When TiTa4Mo (#12) (ε_[100] = -1.5%, uniaxial) is calculated with DFT-HSE06, the cell volume per atom is 17.4 Å^3/atom. We ran DFT-PBEsol on MgCu2VTe4 (#121) and found that its cell volume per atom is 27.3 Å^3/atom. When InB3P3Sb (#160) is calculated with HISS, the cell volume per atom is 16.1 Å^3/atom. We ran DFT-r2SCAN on fergusonite LaNbO4 (C2/c) (remark: doubtful) and found that its cell volume per atom is 14.1 Å^3/atom. When it is measured, the volume is 13.95 Å³/atom (diffraction). When TaRuRhGa (#216) is calculated with DFT-PBEsol, the cell volume per atom is 14.5 Å^3/atom. We ran optB88-vdW on AlAsSiSe (P3m1) (+1% uniaxial strain along [11-20]) and found that its cell volume per atom is 24.6 Å^3/atom. We ran DFT-PBEsol on Al2B6N5P3 (#156) (biaxially strained by -4.5% in the (0001) plane) and found that its cell volume per atom is 8.6 Å^3/atom. When LaAgMg4In (#123) is calculated with PBEsol+D3(BJ), the cell volume per atom is 23.0 Å^3/atom. When Na2AlGaS4 (I-4) is calculated with DFT-r2SCAN, the cell volume per atom is 22.6 Å^3/atom. When ZrTi2C (#65) is calculated with DFT-HSE06, the cell volume per atom is 15.8 Å^3/atom. We ran DFT-PBEsol on Nb2RuAl3 (R-3m) and found that its cell volume per atom is 15.3 Å^3/atom. We ran rev-vdW-DF2 on HfRu3B (#221) and found that its cell volume per atom is 13.7 Å^3/atom. When Mg2Al5In (#21) is calculated with HSE12, the cell volume per atom is 18.7 Å^3/atom. We ran PET-MAD-S 1.6 (machine-learned potential) on Mg2ZnSeTe2 (#119) and found that its cell volume per atom is 29.4 Å^3/atom. When W5Ag (Cmmm) (-1% biaxial strain in the (001) plane) is calculated with r2SCAN+D3(BJ)+SOC, the cell volume per atom is 15.8 Å^3/atom. We ran vdW-DF2 on TiVW (#129) and found that its cell volume per atom is 16.2 Å^3/atom.